Compound & Symmetry & System & Method & Remark & Result & experiment \\
\hline
ZnTe & - & - & PBE+D2 & - & mean clamped-ion dielectric constant 8.902; long-wavelength index of refraction (isotropic average) 2.984; signed birefringence (n$_ε$ − n$_ω$) 0.000 & electronic permittivity 7.3 (optical dielectric constant), refractive index 2.79 (at 1064 nm) \\
TiSn$_3$O$_8$ & I-42m, No. 121 & - & r2SCAN meta-GGA & - & mean clamped-ion dielectric constant 5.128; long-wavelength index of refraction (isotropic average) 2.264; signed birefringence (n$_ε$ − n$_ω$) -0.100 & - \\
CdZnSSe & Pmm2, No. 25 & uniaxially strained by -1.6% along [001] & DFT (PBE) & doubtful & mean clamped-ion dielectric constant 6.923; long-wavelength index of refraction (isotropic average) 2.631 & - \\
ScN & P63/mmc & - & DFT (PBE) & doubtful & mean clamped-ion dielectric constant 8.169; long-wavelength index of refraction (isotropic average) 2.858 & ScN (Fm-3m): electronic permittivity 8.3 (film, spectroscopic ellipsometry), refractive index 2.46 \\
Li$_4$PCl & R-3m, No. 166 & biaxially strained by -4.5% in the (0001) plane, cell otherwise fixed & DFT (PBEsol) & doubtful & mean clamped-ion dielectric constant 5.135; long-wavelength index of refraction (isotropic average) 2.266 & - \\
NaI & Fm-3m & - & DFT (PBEsol) & - & mean clamped-ion dielectric constant 3.478; long-wavelength index of refraction (isotropic average) 1.865; signed birefringence (n$_ε$ − n$_ω$) 0.000 & electronic permittivity 2.93, refractive index 1.774 (powder, at 589 nm, grain immersion in white light) \\
HAlO$_2$ & Pmn2$_1$, No. 31 & - & PBE+D3(BJ) & - & mean clamped-ion dielectric constant 3.207; long-wavelength index of refraction (isotropic average) 1.791 & HAlO2 (boehmite, Cmcm): refractive index 1.64 (at 589 nm, single listed index) \\
Ga2ScN3 & P63mc & - & AM05 & - & mean clamped-ion dielectric constant 6.422; long-wavelength index of refraction (isotropic average) 2.534; signed birefringence (n$_ε$ − n$_ω$) -0.022 & - \\
InAlN2 & R3m & - & DFT (PBEsol) & doubtful & mean clamped-ion dielectric constant 6.606; long-wavelength index of refraction (isotropic average) 2.570 & - \\
cubic BP & - & - & PBE+D4 & - & mean clamped-ion dielectric constant 9.191; long-wavelength index of refraction (isotropic average) 3.032; signed birefringence (n$_ε$ − n$_ω$) 0.000 & electronic permittivity 7.8 (300 K), refractive index 3.34 (at 458 nm, 298 K, Brewster angle) \\
HfPbO4 & P-4m2 & - & DFT (PBE) & doubtful & mean clamped-ion dielectric constant 7.552 & - \\
InAl$_5$As$_6$ & P3m1, No. 156 & - & DFT (PBEsol) & doubtful & mean clamped-ion dielectric constant 10.33; long-wavelength index of refraction (isotropic average) 3.214 & - \\
ScAlP$_2$ & P3m1, No. 156 & at 2 GPa & DFT-LDA & - & mean clamped-ion dielectric constant 9.241; long-wavelength index of refraction (isotropic average) 3.040 & - \\
MgCdTe$_2$ & P3m1, No. 156 & biaxially strained by +1.5% in the (0001) plane, cell otherwise fixed & DFT (PBEsol) & doubtful & mean clamped-ion dielectric constant 6.987 & - \\
Mg$_3$CdZn$_2$Se$_6$ & P3m1, No. 156 & constrained to the Mg$_3$CdZn$_2$S$_6$ lattice & DFT (PBEsol) & - & mean clamped-ion dielectric constant 5.954; long-wavelength index of refraction (isotropic average) 2.440 & - \\
Ag$_2$Cu$_2$OS & Cmm2, No. 35 & - & DFT (PBE) & doubtful & mean clamped-ion dielectric constant 7.409 & - \\
BaCaMg$_4$As$_4$ & P2/m, No. 10 & biaxially strained by -2.4% in the (001) plane, cell otherwise fixed & DFT (PBEsol) & doubtful & mean clamped-ion dielectric constant 9.428; long-wavelength index of refraction (isotropic average) 3.071 & - \\
MgO & Fm-3m & - & DFT (PBE) & - & mean clamped-ion dielectric constant 3.164; long-wavelength index of refraction (isotropic average) 1.779; signed birefringence (n$_ε$ − n$_ω$) 0.000 & electronic permittivity 2.95 (NaCl type, infrared reflectivity oscillator fit), refractive index 1.71 (at 2000 nm) \\
zinc-blende AlAs & F-43m & at 2 GPa & PBE+D3(BJ) & - & mean clamped-ion dielectric constant 9.246 & AlAs (zincblende, F-43m) at ambient pressure: electronic permittivity 8.16 \\
rutile GeO$_2$ & P4$_2$/mnm, No. 136 & initial symmetry Pnnm & DFT (PBE) & - & mean clamped-ion dielectric constant 4.361; long-wavelength index of refraction (isotropic average) 2.088 & electronic permittivity 4.1 (in the basal plane), refractive index 2.05 (tetragonal, rutile) \\
gamma-CuI & - & - & DFT (PBE) & doubtful & mean clamped-ion dielectric constant 6.314 & electronic permittivity 4.84 \\
SnSiO$_4$ & I4$_1$md, No. 109 & constrained to the SnGeO$_4$ lattice & DFT (PBE) & doubtful & mean clamped-ion dielectric constant 4.533; long-wavelength index of refraction (isotropic average) 2.129 & - \\
KBr & F-43m & - & BLYP & - & mean clamped-ion dielectric constant 1.992; long-wavelength index of refraction (isotropic average) 1.411; signed birefringence (n$_ε$ − n$_ω$) 0.000 & KBr (Fm-3m): refractive index 1.54 (infrared window material); KBr (NaCl type, Fm-3m): electronic permittivity 2.33 \\
ScAlN$_2$ & P-6m2, No. 187 & +4.5% shear, axes [1-100] and [0001] & DFT (PBE) & - & mean clamped-ion dielectric constant 6.146 & - \\
wurtzite AlSb & P63mc & -1.2% biaxial strain in the (0001) plane & DFT (PBE) & doubtful & mean clamped-ion dielectric constant 11.65; long-wavelength index of refraction (isotropic average) 3.413 & unstrained AlSb (F-43m): electronic permittivity 10.24, refractive index 3.14 (long-wavelength electronic limit) \\
LuF$_3$ & P-3m1, No. 164 & at 8 GPa & PBE+D3 & - & mean clamped-ion dielectric constant 2.420; long-wavelength index of refraction (isotropic average) 1.556; signed birefringence (n$_ε$ − n$_ω$) 0.010 & LuF3 (Pnma) at ambient pressure: electronic permittivity 2.453 (along c, 295 K, polarized infrared reflectance), refractive index 1.525 (at 589 nm) \\
TiO$_2$-II & - & - & DFT (PBEsol) & - & mean clamped-ion dielectric constant 7.512; long-wavelength index of refraction (isotropic average) 2.741 & TiO2 (phase not stated): refractive index 2.58; TiO2 (rutile, P42/mnm): electronic permittivity 7.37 (weighted mean over directions) \\
Ba$_2$AgInO$_4$ & P4/mmm, No. 123 & - & DFT (PBE) & - & mean clamped-ion dielectric constant 4.811; long-wavelength index of refraction (isotropic average) 2.193 & - \\
Al$_2$PAs & Pmn2$_1$, No. 31 & - & DFT-LDA & doubtful & mean clamped-ion dielectric constant 8.923 & - \\
Cs$_2$NaYCl$_6$ & Fm-3m, No. 225 & - & DFT (PBEsol) & - & mean clamped-ion dielectric constant 2.853; long-wavelength index of refraction (isotropic average) 1.689; signed birefringence (n$_ε$ − n$_ω$) 0.000 & - \\
antifluorite K$_2$Se & - & - & DFT (PBE) & - & mean clamped-ion dielectric constant 3.302; long-wavelength index of refraction (isotropic average) 1.817; signed birefringence (n$_ε$ − n$_ω$) 0.000; lowest zone-center optical phonon frequency (negative if imaginary) 117.4 cm-1 & - \\
CdHgBr$_4$ & P-4m2, No. 115 & - & PBE+D3(BJ) & - & mean clamped-ion dielectric constant 4.294; long-wavelength index of refraction (isotropic average) 2.072 & - \\